| Formula | Symmetry | Functional | Result | lab value |
|---|---|---|---|---|
| K2MgC2O6 | R-3m | DFT-PBEsol | mean atomic volume 12.0 Å³/atom | - |
| simple cubic elemental bismuth | - | WC | calculated band gap 0.00 eV | Bi (phase not stated): band gap = 0.8 eV (monolayer, planar honeycomb bonded to SiC(0001), topologically nontrivial gap) |
| indium monoiodide | Cmcm, orthorhombic | DFT-PBEsol | mean atomic volume 34.7 Å³/atom | volume = 37.20 Å³/atom (diffraction) |
| iridium | - | PET-OMAD-S (machine-learned potential) | bulk modulus K 386 GPa | bulk modulus = 358 GPa (fcc) |